Simulation summary

ScSe3Si (space group R-3) ((0001)-plane biaxial strain: +3%) was studied in rev-vdW-DF2, where its energy relative to the unstrained cell equals 14.69 meV/atom and its mean in-plane stress, positive in tension equals 3.194 GPa.
S (space group I4/mmm) (at 2 GPa) was studied in rVV10 (remark: without LO-TO splitting), where its highest zone-center phonon frequency equals 705 cm⁻¹. When S (orthorhombic S8, Fddd) at ambient pressure is measured, the highest zone-centre phonon is 470 cm⁻¹ (powder, Raman).
Zr2I4BrCl (space group Pm) was studied in HSE12s, where its calculated band gap equals 0.83 eV.
Sr3In2O4Te2 (space group R-3m) (at 3 GPa) was studied in HSE06+D3(BJ) (remark: doubtful: it relaxed to a cell whose proportions differ from the given one's by over 8%), where its volume equals 18.5 Å³ per atom.